Simulation summary

When BeMg<sub>2</sub>O<sub>3</sub> in Imm2 is calculated with HSE06, the calculated direct band gap is 5.842 eV.

We ran HSE06 on PbGe<sub>2</sub>Si<sub>2</sub> in Imm2 (remark: doubtful) and found that its calculated E<sub>g</sub> is 0.23 eV.

When SrAg<sub>2</sub>PbGe in C2 is calculated with HSE06, the electronic density of states near the Fermi level (within about 0.4 eV) is 0.263 states/eV per atom.

We ran SCAN on AgIF6 in Fm-3m and found that its cell volume per atom is 20.8 A^3/atom.

We ran r2SCAN on ordered InTe<sub>0.5</sub>S<sub>2.5</sub> in P1 (remark: doubtful: two programs disagree under PBEsol) and found that its lattice parameter a is 6.741 Å.

We ran HSE06 on ordered Sn<sub>0.125</sub>Ge<sub>0.875</sub> in P3m1 (remark: doubtful: it includes the strain energy of another functional's geometry) and found that its ΔH<sub>f</sub> is 0.05 eV per atom.

We ran r2SCAN+D3(BJ) on As4Se3Te3 in Cm (-2% biaxial strain in the (100) plane) and found that its lattice parameter a is 20.00 Å, its lattice constant b is 3.826 Å, its cell length c is 6.637 Å, its mass density is 6.053 g cm⁻³, its average nearest-neighbor distance ⟨d<sub>NN</sub>⟩ is 2.682 Å and its distance from selenium to the closest atom in its first coordination shell is 2.515 Å.

When Ga<sub>5</sub>P<sub>2</sub>As<sub>2</sub>Sb in I-4m2 (with the lattice vectors of In<sub>5</sub>P<sub>2</sub>As<sub>2</sub>Sb) is calculated with HSE06, the calculated E<sub>g</sub> is 0.00 eV.

We ran SevenNet-0 (machine-learned potential) on CdCoNiPb in F-43m (remark: without LO-TO splitting) and found that its maximum zone-center phonon frequency (no LO-TO splitting) is 146 cm^-1.

When MnVF6 in R-3 is calculated with PBEsol, the S-wave velocity of the polycrystalline material is 2.687 km s⁻¹ and the Debye temperature from elastic wave velocities is 372.6 K.

When Ag<sub>2</sub>AuTlTiS<sub>4</sub> in P-42m is calculated with PBEsol, the cell volume per atom is 24.4 A^3/atom.

When KBaHgAs in F-43m is calculated with r2SCAN, the ΔH<sub>f</sub> is -0.78 eV per atom.

When SrNi<sub>2</sub>As<sub>2</sub> in I4/mmm (+1.5% (100) biaxial strain) is calculated with PBEsol, the cell length c is 10.29 Å, the mass density is 6.724 g cm⁻³, the average nearest-neighbor distance ⟨d<sub>NN</sub>⟩ is 2.525 Å, the distance from strontium to the closest atom in its first coordination shell is 3.255 Å, the longest Sr–X distance (X = first-shell neighbor) is 4.172 Å and the ε<sub>⊥</sub> (normal to the (100) plane) is -0.685 %. Experimentally, unstrained SrNi2As2 (ThCr2Si2-type tetragonal, I4/mmm) has a = 4.154, c = 10.29 Å (300 K).

When BaSr<sub>2</sub>S<sub>3</sub> in P-3m1 is calculated with PET-OMat-S (machine-learned potential), the κ<sub>l</sub>,avg (300 K) is 4.196 W m-1 K-1, the lattice thermal conductivity κ<sub>⊥</sub> (normal to c) at 300 K is 4.381 W m-1 K-1, the c-axis κ<sub>lat</sub> at 300 K is 3.828 W m-1 K-1 and the orientation-averaged phonon thermal conductivity at 300 K for isotopically pure material is 4.217 W m-1 K-1.

When Sr2AuP in Fm-3m is calculated with TM, the ΔH<sub>f</sub> is -0.85 eV per atom.

We ran HSE06 on Hf<sub>3</sub>Si<sub>4</sub>C<sub>7</sub> in R3m (remark: without LO-TO splitting) and found that its maximum zone-center phonon frequency (no LO-TO splitting) is 884 cm^-1.

We ran AM05 on Nb2MoZn in P4/mmm and found that its electronic density of states near the Fermi level (within about 0.2 eV) is 0.500 states/eV per atom.

We ran MACE-MPA-0 (machine-learned potential) on Mg3LaAl8 in P3m1 and found that its ΔH<sub>f</sub> is -0.14 eV per atom.

We ran HISS on ordered In<sub>0.8</sub>Ga<sub>0.2</sub>P in R3m and found that its calculated E<sub>g</sub> is 1.64 eV. When In0.8Ga0.2P (alloy, F-43m) is measured, the band gap is 1.54 eV (single crystal, 300 K, direct, absorption).

When Cu2HfAs2 in P-3m1 is calculated with HSE06, the ΔH<sub>f</sub> is -0.55 eV per atom.

When TiNbAu in P4/nmm (+0.8% uniaxial strain along [100]) is calculated with LDA, the calculated E<sub>g</sub> is 0.00 eV.

When SbInS<sub>3</sub> in R3c is calculated with vdW-DF, the elastic modulus C<sub>44</sub> is 3.62 GPa.

We ran MS0 on NiPd3Si8 in Pm-3m (remark: doubtful) and found that its mixing energy relative to NiSi<sub>2</sub> and PdSi<sub>2</sub> in the Fm-3m structure is 10.72 meV/atom.

We ran HISS on AlPt in Pmma (with the lattice vectors of CoPt) and found that its calculated E<sub>g</sub> is 0.00 eV. Measurements on unstrained AlPt (cubic chiral B20 (FeSi type), P213) find a band gap of 0 eV (metallic, no gap).